Computed values

tellurium-I, +1.5% uniaxial strain along [11-20] by PBE+D3(BJ) -> average strain perpendicular to the loading direction -0.420 %
rhombohedral Pb2SeTe (R-3m, rhombohedral) by PBE0 -> calculated band gap Eg 1.62 eV; vs experiment: PbSe0.5Te0.5 (alloy, Fm-3m): band gap 0.3 eV (300 K, optical gap)
cubic niobium-three-tin (Pm-3m, cubic), -1.5% biaxial strain in the (111) plane, other dimensions held by PBE -> DOS near EF (about ±0.2 eV) 0.999 states/eV per atom, total energy per atom referenced to zero strain 11.28 meV atom⁻¹, average in-plane stress (tensile positive) -6.061 GPa
tetragonal Nb2TaC3 (I4/mmm, tetragonal) by PBE -> DOS near EF (about ±0.2 eV) 0.306 states/eV per atom
GdGaAl4 (P6322) by PBE+U -> volume 19.0 Å^3/atom
cobaltous chloride, 2D form, +2.4% biaxial strain in its plane by PBE -> CBM depth below vacuum 5.96 eV
trigonal Hf4SSe5Te2 (P3m1, trigonal), on the lattice of Pt4SSe5Te2 by PBE+D3(BJ) -> DOS near EF (about ±0.4 eV) 0.251 states/eV per atom
Co5PdGe2Si (Amm2) by PBEsol -> DOS near EF (about ±0.2 eV) 0.876 states/eV per atom, spin polarization near EF -47.43 %, highest spin magnetic moment among all atomic sites 1.025 μ_B
AgLaNCl (R3m), +2% biaxial strain in the (0001) plane by SevenNet-l3i5 (machine-learned potential) -> volume 21.5 Å^3/atom
rhombohedral TiWCGe (R3m, rhombohedral) by r2SCAN -> ΔHf -0.37 eV/atom
trigonal WTiS3Te (P3m1, trigonal) by PBE (remark: doubtful: it includes the strain energy of another functional's geometry) -> ΔHf -0.83 eV/atom
orthorhombic Ga4Ta2ScYAs4 (C222, orthorhombic), +1% uniaxial strain along [100] by MACE-MPA-0 (machine-learned potential) -> volume 17.2 Å^3/atom
monoclinic AlInB2N4 (Pm, monoclinic), +3% biaxial strain in the (010) plane, other dimensions held by PBE (remark: doubtful: the gap is so narrow that the bands may be inverted) -> direction-averaged hole mass mh (harmonic mean) 0.248 m_e
zinc monoselenide by PET-MAD-S 1.6 (machine-learned potential) -> arithmetic mean of the Voigt and Reuss shear moduli 30.21 GPa, Young's modulus (Voigt–Reuss–Hill average) 77.72 GPa, c11 86.51 GPa, c12 47.73 GPa, c44 40.66 GPa; vs experiment: shear modulus 29 GPa (polycrystal, 298 K), Young's modulus 70 GPa (CVD material), C11 81 GPa (cubic ZnS structure), C12 50.2 GPa (cubic, single crystal, 298 K), C44 39.2 GPa (zinc blende)
tetragonal CdZnO2 (P4/mmm, tetragonal), +1.2% biaxial strain in the (100) plane by PBEsol (remark: without LO-TO splitting) -> highest Γ-point phonon frequency 446 cm⁻¹
hexagonal SnIn2ZnO6 (P-6m2, hexagonal) by r2SCAN -> lattice parameter a 3.524 angstrom, c lattice constant 11.86 angstrom, crystallographic density Dx 6.637 g/cm^3, ⟨dNN⟩ 2.040 angstrom
cementite-type trinickel carbide by PBEsol -> DOS near EF (about ±0.4 eV) 0.674 states/eV per atom
tetragonal TaBiYKO6 (P4mm, tetragonal) by PBE+D3(BJ) -> volume 15.0 Å^3/atom
monoclinic Ga2In2As3Sb (Pm, monoclinic) by PET-MAD-S 1.6 (machine-learned potential) -> lowest optical phonon frequency at Γ (imaginary shown as negative) 46.78 cm⁻¹
tetragonal InScN2 (P4/mmm, tetragonal), +1% uniaxial strain along [001] by PBE -> lowest optical phonon frequency at Γ (imaginary shown as negative) 141.5 cm⁻¹
monoclinic HgCd2BeTe4 (Pm, monoclinic), +0.75% biaxial strain in the (010) plane by AM05 -> calculated band gap Eg 0.60 eV
KLaHf2O6 (Amm2) by AM05 (remark: doubtful) -> direction-averaged hole mass mh (harmonic mean) 1.401 m_e
zinc(II) chloride, 2D form, -2% biaxial strain in its plane by AM05 -> CBM depth below vacuum 3.00 eV
trigonal lanthanum aluminium oxide (P-3m1, trigonal) by AM05 -> direction-averaged hole mass mh (harmonic mean) 1.429 m_e